First-principles data

At the r2SCAN meta-GGA level, BeGeCTe [I2₁2₁2₁] (uniaxially strained by -0.8% along [100]) shows a volume of 16.8 Å³ per atom.
At the SevenNet-l3i5 (machine-learned potential) level, Na2OsS4 [P-62m] shows a volume of 20.6 Å³ per atom.
According to vdW-DF-cx, MoSnSe4 [P-6m2] has a volume of 22.7 Å³ per atom.
At the PET-OMat-S (machine-learned potential) level, In3GaS4 [I-42m] shows a volume of 25.3 Å³ per atom.
In the lab, unstrained CaPd5 (P6/mmm) shows a volume of 16.15 Å³/atom (diffraction). According to SevenNet-0 (machine-learned potential), CaPd₅ [P6/mmm] (biaxially strained by -0.8% in the (0001) plane) has a volume of 18.4 Å³ per atom.
In the lab, TiRu (Pm-3m) at ambient pressure shows a volume of 14.47 Å³/atom (diffraction). At the GGA-PBEsol level, B2 TiRu (at a pressure of 7.5 GPa) shows a volume of 13.7 Å³ per atom.
According to r2SCAN meta-GGA, Ag3CuAl8 [C222] (+1.6% biaxial strain in the (001) plane) has a volume of 16.9 Å³ per atom.
At the GGA-PBEsol level, NbSi4C3Ge2 [P3m1] shows a volume of 13.7 Å³ per atom.
At the GGA-PBE level, Co2PtGe [Fm-3m] shows a volume of 13.0 Å³ per atom.
At the GGA-PBE level, ordered Hf₀.₂₅Zr₀.₇₅O₂ [I4̄2m] (uniaxially strained by +1.5% along [001]) shows a volume of 11.6 Å³ per atom.
At the DFT-LDA level, Pb2ZrTiO6 [I4/m] (-1.5% biaxial strain in the (001) plane) shows a volume of 12.4 Å³ per atom.
Experimentally, unstrained Sr2PdO3 (Immm) has a volume of 15.05 Å³/atom (diffraction). According to MACE-MPA-0 (machine-learned potential), Sr₂PdO₃ [Immm] (biaxially strained by +0.75% in the (100) plane) has a volume of 15.8 Å³ per atom.
Measurements on KAsF6 (R-3) find a volume of 14.17 Å³/atom (291 K, diffraction). According to GGA-PBE, rhombohedral KAsF₆ has a volume of 15.5 Å³ per atom.
According to r2SCAN+rVV10, Sn₃PtSe₈ [P3̄m1] (biaxially strained by +1.6% in the (0001) plane) has a volume of 25.4 Å³ per atom.
At the GGA-PBEsol level, CuAu-ordered In₀.₅Ga₀.₅Sb shows a volume of 31.5 Å³ per atom.
According to PET-OMat-S (machine-learned potential), BaSrTa₂O₆ [P4/mmm] has a volume of 13.7 Å³ per atom.
At the GGA-PBE level, LuAg₂GaO₄ [P1̄] (C2/m atomic arrangement) shows a volume of 14.2 Å³ per atom.
At the r2SCAN+SOC level, HfZrVN₃ [P3m1] (remark: doubtful) shows a volume of 10.8 Å³ per atom.
At the SevenNet-0 (machine-learned potential) level, Zn₂HgSeTe₂ [P3m1] shows a volume of 29.8 Å³ per atom.
Measurements on KMnP (P4/nmm) find a volume of 23.36 Å³/atom (diffraction). According to GGA-PBE, KMnP [P4/nmm] (remark: not the ground state) has a volume of 25.6 Å³ per atom.
Experimentally, unstrained CdS (F-43m) has a volume of 24.81 Å³/atom (diffraction). According to GGA-PBE, CdS [P6₃/mmc] (biaxially strained by +2% in the (112̄0) plane) has a volume of 21.5 Å³ per atom.
According to rigid-ion Morse (force field), MgZnO2 [Pmc21] (-1% uniaxial strain along [100]) has a volume of 11.8 Å³ per atom.
At the r2SCAN meta-GGA level, GaPb [P6₃/mmc] shows a volume of 26.3 Å³ per atom.
Experiment gives FeCl3 (R-3) a volume of 23.04 Å³/atom (diffraction). According to rVV10, molysite (FeCl3) [R-3] has a volume of 22.8 Å³ per atom.
Experimentally, LuH2 (Fm-3m) has a volume of 10.62 Å³/atom (diffraction). According to r2SCAN meta-GGA, fluorite-type LuH₂ [Fm3̄m] has a volume of 10.4 Å³ per atom.
At the PBE+D3(BJ) level, TiSn2Se6 [R-3] (-1% biaxial strain in the (0001) plane) shows a volume of 23.7 Å³ per atom.
According to r2SCAN+D3(BJ), ScSbTe₃ [P3m1] has a volume of 35.4 Å³ per atom.
At the r2SCAN+D3(BJ) level, Tl₂Ga₂Se₃Te [P3m1] shows a volume of 29.0 Å³ per atom.
According to PET-MAD-S 1.6 (machine-learned potential), HfTaSi₂ [Pmmm] has a volume of 16.5 Å³ per atom.
At the GGA-PBE level, PtPdGe₂ [Pmn2₁] shows a volume of 16.7 Å³ per atom.
According to GGA-PBEsol, AlSc2Ga3N6 [P3m1] (+1% uniaxial strain along [0001]) has a volume of 9.9 Å³ per atom.
Measurements on LiGeTaO5 (C2/c) find a volume of 12.59 Å³/atom (diffraction). According to GGA-PBEsol, LiGeTaO5 [C2/c] has a volume of 12.6 Å³ per atom.